Relaxed structures from a DFT study of S on O's site in ZrSiO4 (I41/amd)

They can include metastable forms and reference structures, such as a clean host or a free molecule. Learned potentials proposed many of the starting structures, and made any amorphous part.

A periodic cell (O63SSi16Zr16, charge +1, atomic moments summing to 0.8 μB), relaxed in r2SCAN with forces of up to 0.26 eV/Å left:
96
Lattice="6.6226 -6.6226 5.988 6.6226 6.6226 5.988 -6.6226 -6.6226 5.988" pbc="T T T"
S 0.626 0.256 1.406
O -1.235 -1.743 2.648
O 1.211 -1.717 2.691
Si -0.047 -1.668 3.748
Zr 3.339 1.66 3.762
O 3.319 -2.888 4.165
O 3.28 -0.447 4.151
O -0.006 -2.878 4.824
O -0.021 -0.412 4.77
Si 3.297 -1.663 5.235
Zr 0.019 -4.965 5.252
O -4.507 -4.922 5.636
O -2.071 -4.959 5.655
O 2.126 -4.977 5.666
O 4.585 -5.023 5.678
O 2.104 1.613 5.701
O 4.547 1.628 5.668
O 2.081 -1.659 6.309
O 4.526 -1.66 6.298
Si -3.284 -4.967 6.729
Si 3.348 -4.989 6.739
Zr -0.011 -1.661 6.732
Zr 6.61 -1.657 6.727
Zr 6.535 4.687 6.651
Si 3.331 1.626 6.751
O 6.557 -3.749 7.128
O 0.007 -6.184 7.153
O 0.01 -3.747 7.168
O 6.628 0.37 7.171
O 6.636 2.752 7.152
O -3.231 -6.193 7.804
O 3.352 -6.205 7.816
O -3.317 -3.761 7.814
O 3.326 -3.765 7.802
O 3.344 0.414 7.829
O 3.336 2.854 7.811
Zr -3.283 -8.316 8.216
Zr 3.294 -8.299 8.239
Si 0.004 -4.971 8.23
Zr 3.303 -1.679 8.237
Si 6.635 1.564 8.259
Si 6.636 -4.702 8.411
O -1.222 -8.285 8.65
O 1.216 -8.275 8.648
O -1.23 -1.648 8.643
O 1.212 -1.658 8.657
O 5.396 -1.671 8.661
O 7.827 -1.698 8.67
O -1.21 -4.989 9.307
O 1.224 -4.999 9.3
O 5.415 1.621 9.314
O 7.854 1.626 9.316
O 5.381 -4.862 9.374
O 7.852 -4.653 9.466
Si 0 -8.287 9.71
Zr 3.297 -4.977 9.746
Si -0.016 -1.66 9.713
Si 6.606 -1.645 9.744
Zr 3.336 1.64 9.735
Zr 9.933 1.635 9.732
O 3.299 -9.509 10.144
O 3.307 -2.895 10.138
O 3.312 -7.073 10.156
O 9.964 -2.884 10.159
O 3.28 -0.453 10.18
O 9.914 -0.447 10.153
O -0.038 -2.929 10.746
O -0.002 -9.51 10.772
O -0.006 -7.083 10.794
O -0.027 -0.456 10.811
O 6.627 -0.416 10.799
O 6.564 -2.835 10.852
Zr 0.01 -11.552 11.11
Si 3.302 -8.297 11.225
Zr 0.009 -5.035 11.197
Si 3.289 -1.695 11.229
Si 9.909 -1.665 11.22
Zr 6.619 -4.938 11.292
O 2.079 -4.99 11.655
O 4.522 -4.983 11.673
O 2.077 -8.302 12.295
O 4.523 -8.295 12.294
O 2.069 -1.799 12.292
O 4.511 -1.664 12.303
O 8.7 -1.671 12.297
O 11.132 -1.674 12.29
Si 3.3 -4.989 12.731
Zr 6.607 -1.641 12.714
O 6.622 -6.198 13.143
O 6.627 -3.744 13.158
O 3.29 -6.209 13.801
O 3.309 -3.777 13.813
Zr 3.304 -8.295 14.218
Si 6.628 -4.978 14.203
O 5.409 -4.975 15.276
O 7.846 -4.981 15.273

A periodic cell (O63SSi16Zr16, charge +4), relaxed in r2SCAN with forces of up to 0.33 eV/Å left:
96
Lattice="6.6226 -6.6226 5.988 6.6226 6.6226 5.988 -6.6226 -6.6226 5.988" pbc="T T T"
S 1.068 0.651 1.345
O -1.2 -1.594 2.631
O 1.21 -1.718 2.681
Si -0.013 -1.682 3.749
Zr 3.457 1.659 3.751
O 3.236 -0.43 4.143
O 3.322 -2.88 4.172
O -0.061 -2.906 4.803
O 0.034 -0.462 4.84
Zr 0.003 -4.953 5.22
Si 3.276 -1.646 5.233
O -2.181 -4.943 5.541
O 2.039 1.662 5.527
O 4.51 1.667 5.638
O 4.497 -5.023 5.681
O 2.055 -4.944 5.668
O -4.735 -5.111 6.202
O 2.059 -1.693 6.317
O 4.506 -1.59 6.286
Zr 6.611 -1.516 6.659
Si 3.242 1.663 6.652
Zr 6.602 4.809 6.736
Si -3.104 -4.956 6.821
Si 3.265 -4.974 6.752
Zr -0.007 -1.676 6.788
O -0.046 -3.733 7.147
O 6.628 0.487 7.1
O -0.038 -6.138 7.161
O 6.361 -3.589 7.188
O 6.625 2.859 7.155
O 3.22 0.452 7.742
O 3.27 2.872 7.743
O -3.033 -6.191 7.844
O 3.238 -6.199 7.807
O 3.351 -3.755 7.816
O -3.17 -3.726 7.834
Zr -3.3 -8.332 8.239
Zr 3.307 -8.269 8.225
Si 0.021 -4.922 8.235
Zr 3.277 -1.656 8.211
Si 6.636 1.638 8.223
O 5.385 -1.525 8.616
O 7.856 -1.485 8.554
O -1.216 -8.27 8.673
O 1.218 -8.233 8.663
O 7.828 -5.083 8.683
Si 6.395 -4.105 8.688
O -1.214 -1.564 8.707
O 1.213 -1.611 8.698
O 5.382 -5.137 9.332
O -1.167 -4.918 9.341
O 1.234 -4.921 9.295
O 5.41 1.604 9.267
O 7.821 1.617 9.319
Si 6.652 -1.552 9.612
Zr 3.358 1.644 9.57
Si 0.006 -8.226 9.732
Zr 3.268 -4.991 9.742
Zr 9.892 1.648 9.727
Si 0.004 -1.56 9.784
O 3.299 -9.544 10.137
O 6.72 -3.191 10.068
O 3.372 -2.871 10.122
O 9.878 -2.874 10.129
O 3.326 -7.081 10.152
O 3.276 -0.401 10.168
O 9.912 -0.428 10.165
O 0.008 -9.439 10.807
O 0.001 -6.997 10.772
O -0.013 -2.827 10.816
O 6.633 -0.581 10.871
O 0.012 -0.366 10.931
Zr -0.179 -11.448 11.178
Si 3.322 -8.312 11.215
Zr 0.017 -4.928 11.207
Si 3.342 -1.663 11.211
Si 9.903 -1.663 11.221
Zr 6.52 -5.133 11.392
O 2.085 -4.955 11.642
O 4.517 -4.949 11.692
O 2.094 -8.336 12.275
O 4.545 -8.268 12.297
O 2.123 -1.694 12.3
O 4.586 -1.72 12.268
O 8.667 -1.706 12.281
O 11.134 -1.657 12.296
Si 3.276 -4.957 12.74
Zr 6.623 -1.568 12.833
O 6.654 -3.725 13.102
O 6.639 -6.163 13.22
O 3.303 -6.173 13.804
O 3.27 -3.753 13.819
Zr 3.342 -8.23 14.208
Si 6.647 -4.897 14.255
O 5.391 -4.883 15.292
O 7.831 -4.899 15.386

A periodic cell (O167SSi42Zr42), relaxed in r2SCAN with forces of up to 0.11 eV/Å left:
252
Lattice="-13.2452 0 5.988 -6.6226 -13.2452 0 3.3113 3.3113 14.9701" pbc="T T T"
O -4.531 -8.264 0.32
Si -3.31 -4.976 0.743
O -6.663 -10.205 1.191
S -6.422 -12.867 1.258
O -9.874 -12.807 1.821
O -3.312 -6.194 1.817
O -3.31 -3.759 1.818
Zr -3.296 -1.664 2.241
Si -6.622 -4.928 2.252
Si -6.624 -11.252 2.405
O -7.846 -8.22 2.691
O -5.402 -8.239 2.693
O -1.225 -1.794 2.666
O -5.394 -1.648 2.67
O -12.02 -11.599 3.312
O -7.844 -4.948 3.317
O -5.402 -4.945 3.32
O -7.86 -11.371 3.425
O -5.397 -11.283 3.452
Zr -9.932 -4.973 3.734
Zr -3.315 -4.966 3.742
Si -6.617 -1.652 3.737
Zr -9.942 -11.584 3.758
Si -6.626 -8.228 3.763
O -9.913 -2.887 4.142
O -9.951 -9.495 4.172
O -9.947 -7.059 4.171
O -3.311 -7.053 4.171
O -3.324 -2.877 4.17
O -3.288 -0.438 4.16
O 0.01 -0.423 4.746
O -13.246 -9.535 4.806
O -13.246 -7.11 4.805
O -6.617 -7.011 4.83
O -6.625 -2.868 4.813
O -6.619 -0.438 4.814
O -6.648 -9.429 4.868
Zr -13.251 -11.614 5.242
Si -9.942 -8.278 5.245
Zr -13.247 -5.067 5.211
Zr -6.625 -4.947 5.249
Si -9.934 -1.68 5.229
Si -3.311 -1.654 5.238
Zr -6.624 -11.558 5.291
O -17.749 -11.499 5.601
O -15.33 -11.61 5.675
O -11.161 -11.598 5.668
O -8.724 -11.603 5.694
O -11.16 -4.984 5.661
O -8.72 -4.972 5.66
O -4.534 -4.96 5.665
O -2.093 -4.965 5.664
O -15.338 -8.297 6.309
O -11.162 -8.295 6.315
O -8.726 -8.268 6.321
O -4.527 -8.278 6.313
O -11.155 -1.768 6.29
O -8.719 -1.65 6.307
O -4.533 -1.651 6.308
O -2.094 -1.648 6.312
Si -16.573 -11.582 6.726
Si -9.949 -11.597 6.749
Zr -13.248 -8.339 6.739
Zr -6.628 -8.259 6.748
Si -9.938 -4.98 6.734
Si -3.313 -4.965 6.735
Zr -13.264 -1.935 6.671
Zr -6.628 -1.659 6.737
O -13.254 -3.905 7.14
O -13.247 -10.401 7.165
O -6.627 -10.373 7.174
O -13.245 -6.288 7.169
O -6.625 -6.179 7.168
O -6.629 -3.743 7.165
O -6.622 0.417 7.169
O -0.004 0.428 7.159
O -16.565 -10.369 7.809
O -9.946 -10.376 7.818
O -9.943 -6.2 7.806
O -3.313 -6.185 7.804
O -9.919 -3.769 7.816
O -3.311 -3.746 7.808
O -9.978 0.437 7.798
O -3.333 0.431 7.821
Si -13.25 -11.613 8.243
Zr -16.558 -8.28 8.239
Zr -9.937 -8.284 8.239
Zr -3.308 -8.283 8.222
Si -6.623 -4.962 8.238
Zr -9.954 -1.675 8.224
Zr -3.315 -1.654 8.233
Si -0.002 1.644 8.239
Si -13.246 -5.088 8.252
O -14.468 -8.307 8.663
O -12.026 -8.314 8.669
O -7.844 -8.281 8.66
O -5.402 -8.28 8.657
O -12.009 -1.854 8.673
O -7.853 -1.658 8.658
O -5.409 -1.664 8.657
O -1.222 -1.66 8.653
O -14.472 -11.602 9.307
O -12.031 -11.601 9.314
O -14.466 -5.018 9.311
O -12.026 -5.017 9.312
O -7.84 -4.973 9.31
O -5.402 -4.962 9.305
O -1.222 1.642 9.307
O 1.222 1.643 9.299
Zr -16.557 -11.581 9.742
Si -13.249 -8.3 9.736
Si -6.622 -8.284 9.729
Zr -9.929 -4.972 9.73
Zr -3.31 -4.966 9.722
Si -13.242 -1.7 9.716
Si -6.631 -1.662 9.727
Si -0.001 -1.664 9.723
Zr -3.313 1.654 9.733
O -3.31 -7.06 10.133
O -9.973 -0.44 10.141
O -16.527 -9.492 10.165
O -9.927 -9.503 10.162
O -9.931 -7.064 10.155
O -9.905 -2.885 10.163
O -3.312 -2.872 10.152
O -3.313 -0.435 10.153
O -13.249 -9.514 10.813
O -6.623 -9.505 10.799
O -13.247 -7.076 10.805
O -6.623 -7.064 10.802
O -13.266 -2.882 10.84
O -6.628 -2.879 10.802
O -6.627 -0.442 10.8
O 0.004 -0.446 10.797
Si -16.55 -8.271 11.232
Si -9.93 -8.281 11.23
Si -3.311 -8.285 11.192
Zr -13.247 -4.976 11.237
Zr -6.622 -4.972 11.226
Si -9.941 -1.656 11.221
Si -3.314 -1.653 11.224
Zr -6.621 1.646 11.232
Zr 0.005 1.649 11.22
O -15.334 -11.603 11.65
O -2.09 -4.951 11.64
O -4.529 -4.95 11.64
O 2.092 1.618 11.628
O -2.088 1.658 11.649
O -17.771 -11.615 11.681
O -11.153 -4.97 11.651
O -8.711 -4.981 11.651
O -4.529 1.657 11.652
O -15.333 -8.271 12.307
O -11.149 -8.28 12.301
O -8.711 -8.277 12.304
O -4.533 -8.275 12.261
O -11.158 -1.661 12.297
O -8.719 -1.639 12.293
O -4.534 -1.645 12.295
O -2.092 -1.649 12.294
Zr -13.24 -8.287 12.727
Zr -6.623 -8.282 12.722
Si -9.932 -4.974 12.719
Si -3.309 -4.932 12.709
Zr -13.249 -1.664 12.714
Zr -6.626 -1.659 12.719
Zr -0.003 -1.664 12.715
Si -9.921 1.642 12.733
Si -3.307 1.664 12.72
O -13.242 -10.377 13.15
O -6.609 -10.378 13.146
O -13.241 -6.191 13.146
O -6.615 -6.185 13.146
O -6.625 -3.748 13.142
O -6.618 0.43 13.147
O -0.011 0.424 13.134
O -13.245 -3.752 13.158
O -16.542 -10.379 13.795
O -9.929 -10.364 13.792
O -9.932 -6.191 13.794
O -3.309 -6.142 13.783
O -9.928 -3.753 13.787
O -3.309 -3.708 13.778
O -9.913 0.427 13.808
O -3.305 0.447 13.793
Zr -3.307 -8.224 14.128
Zr -9.926 -8.279 14.223
Si -13.243 -4.975 14.223
Si -6.62 -4.964 14.218
Zr -9.934 -1.666 14.216
Zr -3.311 -1.625 14.214
Si -6.616 1.649 14.22
Si -0.005 1.641 14.209
O -14.459 -8.284 14.645
O -12.02 -8.284 14.646
O -5.395 -8.247 14.614
O -12.026 -1.664 14.64
O -7.841 -1.671 14.638
O -5.401 -1.655 14.643
O -1.219 -1.652 14.641
O -7.83 -8.291 14.654
O -14.464 -4.978 15.291
O -12.021 -4.975 15.292
O -7.84 -4.972 15.289
O -5.401 -4.938 15.29
O -7.835 1.647 15.29
O 1.218 1.586 15.274
O -5.395 1.651 15.291
O -1.215 1.666 15.29
Si -13.241 -8.286 15.718
Si -6.593 -8.277 15.713
Zr -9.928 -4.978 15.709
Zr -3.311 -4.877 15.703
Si -6.623 -1.662 15.712
Zr -9.928 1.638 15.713
Zr -3.306 1.671 15.716
O -16.556 -9.511 16.124
O -9.931 -9.497 16.141
O -9.931 -7.064 16.142
O -9.932 -2.896 16.128
O -3.307 -2.827 16.142
O -9.934 -0.458 16.14
O -3.309 -0.407 16.143
O -13.242 -9.506 16.79
O -13.239 -7.064 16.787
O -6.608 -7.056 16.787
O -13.25 -2.885 16.783
O -6.62 -2.879 16.789
O -6.627 -0.442 16.781
Si -9.931 -8.282 17.215
Zr -13.243 -4.975 17.21
Zr -6.617 -4.97 17.215
Si -9.934 -1.681 17.204
Zr -6.622 1.65 17.209
O -11.15 -4.987 17.629
O -8.71 -4.989 17.632
O -8.713 1.616 17.621
O -4.526 1.666 17.637
O -15.336 -8.275 18.25
O -11.15 -8.288 18.288
O -11.155 -1.704 18.275
O -8.716 -1.7 18.278
Zr -13.238 -8.277 18.706
Si -9.931 -5.012 18.698
Si -9.935 1.626 18.689
O -13.231 -6.178 19.12
O -13.245 -3.749 19.133
O -6.647 2.868 19.144
O -9.944 0.356 19.727
O -9.94 2.84 19.742
Si -13.245 -4.97 20.206
O -12.023 -1.68 20.627

A periodic cell (O167SSi42Zr42, charge +2), relaxed in r2SCAN with forces of up to 0.12 eV/Å left:
252
Lattice="-13.2452 0 5.988 -6.6226 -13.2452 0 3.3113 3.3113 14.9701" pbc="T T T"
O -4.546 -8.293 0.333
Si -3.3 -4.973 0.746
O -6.708 -10.235 1.151
O -9.924 -12.808 1.818
O -3.315 -6.191 1.821
O -3.276 -3.746 1.813
Zr -3.3 -1.656 2.241
Si -6.613 -4.916 2.256
Si -6.553 -11.184 2.417
O -1.148 -1.56 2.601
O -5.413 -8.271 2.694
O -7.848 -8.224 2.68
O -5.387 -1.641 2.674
O -12.011 -11.592 3.326
O -7.811 -11.556 3.314
O -7.834 -4.943 3.32
O -5.39 -4.928 3.319
O -5.356 -11.216 3.482
Zr -9.93 -11.587 3.741
Zr -9.923 -4.975 3.745
Zr -3.307 -4.962 3.748
Si -6.614 -1.644 3.739
Si -6.638 -8.231 3.766
O -9.901 -2.874 4.148
O -3.265 -2.858 4.149
O -9.924 -9.506 4.164
O -9.95 -7.065 4.169
O -3.322 -7.05 4.169
O -3.285 -0.427 4.156
O -13.268 -9.545 4.807
O -13.251 -7.113 4.809
O -6.611 -7.016 4.829
O -6.615 -2.858 4.816
O -6.625 -0.423 4.813
O 0.076 -0.401 4.771
O -6.7 -9.448 4.85
Si -9.94 -8.287 5.24
Zr -13.241 -5.058 5.208
Zr -6.615 -4.946 5.248
Si -9.915 -1.666 5.23
Si -3.289 -1.646 5.235
Zr -13.237 -11.608 5.257
Zr -6.605 -11.562 5.314
O -15.522 -11.605 5.602
O -11.163 -11.598 5.664
O -8.717 -11.595 5.652
O -11.157 -4.976 5.667
O -8.713 -4.976 5.661
O -2.088 -4.967 5.662
O -4.524 -4.947 5.663
O -18.071 -11.941 6.165
O -15.351 -8.32 6.309
O -11.169 -8.314 6.302
O -8.728 -8.263 6.32
O -4.536 -8.285 6.313
O -11.139 -1.736 6.297
O -4.52 -1.651 6.295
O -8.703 -1.648 6.311
O -2.075 -1.633 6.309
Si -9.931 -11.596 6.733
Zr -13.255 -8.325 6.736
Zr -6.632 -8.257 6.748
Si -9.93 -4.991 6.734
Si -3.306 -4.962 6.737
Zr -13.246 -1.908 6.673
Zr -6.608 -1.666 6.739
Si -16.496 -11.648 6.861
O -13.256 -3.863 7.145
S -19.098 -12.781 7.21
O -13.292 -10.408 7.152
O -6.616 -10.371 7.177
O -13.24 -6.261 7.159
O -6.619 -6.178 7.168
O -6.621 -3.744 7.166
O -6.668 0.43 7.161
O 0.008 0.437 7.167
O -16.565 -10.383 7.83
O -9.926 -10.378 7.801
O -9.943 -6.208 7.804
O -3.316 -6.182 7.809
O -9.909 -3.778 7.815
O -3.301 -3.74 7.807
O -3.307 0.433 7.803
O -9.8 0.397 7.914
Zr -16.559 -8.267 8.247
Zr -9.938 -8.292 8.228
Zr -3.31 -8.276 8.23
Si -13.24 -5.064 8.247
Si -6.619 -4.964 8.241
Zr -3.295 -1.65 8.231
Si 0.013 1.651 8.249
Si -13.248 -11.607 8.25
Zr -9.895 -1.725 8.263
O -14.471 -8.295 8.655
O -12.033 -8.318 8.653
O -7.841 -8.281 8.655
O -5.393 -8.276 8.669
O -11.986 -1.821 8.668
O -7.824 -1.678 8.669
O -1.208 -1.659 8.657
O -5.39 -1.647 8.651
O -14.449 -11.578 9.341
O -12.014 -11.601 9.296
O -14.463 -5.005 9.302
O -12.019 -5 9.304
O -7.837 -4.97 9.312
O -5.398 -4.965 9.309
O -1.209 1.646 9.312
O 1.234 1.652 9.315
Si -13.25 -8.295 9.729
Si -6.622 -8.281 9.727
Zr -9.924 -4.991 9.734
Zr -3.309 -4.955 9.719
Si -13.21 -1.655 9.722
Si -6.599 -1.659 9.736
Si 0.009 -1.66 9.731
Zr -3.297 1.651 9.724
Zr -16.507 -11.58 9.834
O -9.932 -9.508 10.148
O -9.94 -7.071 10.146
O -16.507 -9.484 10.17
O -3.265 -7.05 10.161
O -9.893 -2.894 10.171
O -3.304 -2.868 10.152
O -9.966 -0.448 10.184
O -3.299 -0.431 10.151
O -13.248 -9.507 10.81
O -6.629 -9.499 10.804
O -13.247 -7.067 10.793
O -6.635 -7.065 10.805
O -13.294 -2.865 10.8
O -6.602 -2.877 10.808
O -6.612 -0.436 10.804
O 0.013 -0.447 10.811
Si -16.555 -8.264 11.237
Si -9.949 -8.289 11.215
Si -3.27 -8.271 11.218
Zr -13.243 -4.969 11.228
Zr -6.619 -4.966 11.228
Si -9.929 -1.672 11.246
Si -3.302 -1.648 11.224
Zr 0.01 1.644 11.226
Zr -6.592 1.65 11.245
O -11.15 -4.966 11.647
O -4.527 -4.947 11.644
O -2.086 -4.941 11.64
O -4.515 1.66 11.647
O -2.076 1.661 11.649
O -17.752 -11.607 11.711
O -15.318 -11.595 11.686
O -8.708 -4.99 11.654
O 2.099 1.652 11.652
O -15.34 -8.258 12.311
O -11.159 -8.284 12.291
O -8.728 -8.282 12.289
O -4.535 -8.257 12.26
O -11.149 -1.69 12.314
O -8.706 -1.657 12.31
O -4.519 -1.641 12.3
O -2.083 -1.65 12.299
Zr -13.25 -8.282 12.707
Zr -6.677 -8.286 12.695
Si -9.932 -4.973 12.721
Si -3.306 -4.92 12.704
Zr -13.234 -1.661 12.725
Zr -6.616 -1.66 12.726
Zr 0.004 -1.672 12.727
Si -3.295 1.669 12.717
Si -9.907 1.647 12.772
O -6.612 -10.369 13.148
O -13.239 -6.187 13.139
O -6.624 -3.756 13.143
O -13.24 -3.748 13.143
O 0.012 0.427 13.148
O -13.233 -10.373 13.155
O -6.601 -6.204 13.157
O -6.605 0.431 13.154
O -16.534 -10.373 13.829
O -9.921 -10.361 13.792
O -9.936 -6.194 13.792
O -3.305 -6.153 13.767
O -9.923 -3.758 13.796
O -3.303 -3.715 13.793
O -9.905 0.425 13.832
O -3.294 0.454 13.793
Zr -3.469 -8.182 14.09
Zr -9.943 -8.276 14.21
Si -13.24 -4.969 14.213
Si -6.621 -4.972 14.218
Zr -9.923 -1.67 14.231
Zr -3.302 -1.614 14.214
Si -6.609 1.651 14.225
Si 0.009 1.65 14.213
O -14.461 -8.279 14.629
O -12.016 -8.281 14.626
O -7.848 -8.275 14.637
O -7.831 -1.671 14.649
O -5.389 -1.659 14.648
O -1.209 -1.653 14.645
O -5.412 -8.308 14.651
O -12.016 -1.662 14.65
O -14.457 -4.969 15.289
O -12.024 -4.969 15.29
O -7.838 -4.977 15.294
O -5.398 -4.948 15.288
O -7.824 1.645 15.305
O 1.241 1.64 15.28
O -5.389 1.652 15.297
O -1.199 1.661 15.299
Si -13.238 -8.283 15.679
Si -6.646 -8.279 15.721
Zr -9.932 -4.976 15.707
Zr -3.32 -4.853 15.714
Si -6.612 -1.665 15.717
Zr -9.92 1.644 15.738
Zr -3.299 1.673 15.712
O -9.914 -9.494 16.14
O -9.925 -7.062 16.139
O -9.927 -2.895 16.141
O -3.303 -0.399 16.143
O -16.512 -9.499 16.162
O -3.296 -2.823 16.151
O -9.924 -0.449 16.159
O -13.227 -9.5 16.763
O -13.226 -7.072 16.767
O -6.611 -7.059 16.785
O -13.242 -2.882 16.793
O -6.61 -2.879 16.796
O -6.617 -0.447 16.791
Si -9.9 -8.278 17.206
Zr -13.252 -4.958 17.201
Zr -6.628 -4.962 17.216
Si -9.927 -1.678 17.214
Zr -6.615 1.626 17.206
O -11.17 -5.009 17.641
O -8.719 -4.996 17.639
O -4.525 1.681 17.642
O -8.7 1.648 17.651
O -15.327 -8.266 18.348
O -11.126 -8.29 18.28
O -11.146 -1.702 18.287
O -8.709 -1.693 18.29
Zr -13.173 -8.3 18.582
Si -9.944 -5.015 18.701
Si -9.93 1.655 18.709
O -13.245 -3.789 19.133
O -6.658 2.892 19.145
O -13.324 -6.256 19.161
O -9.935 0.389 19.75
O -9.956 2.87 19.79
Si -13.264 -5.007 20.21
O -12.014 -1.686 20.629
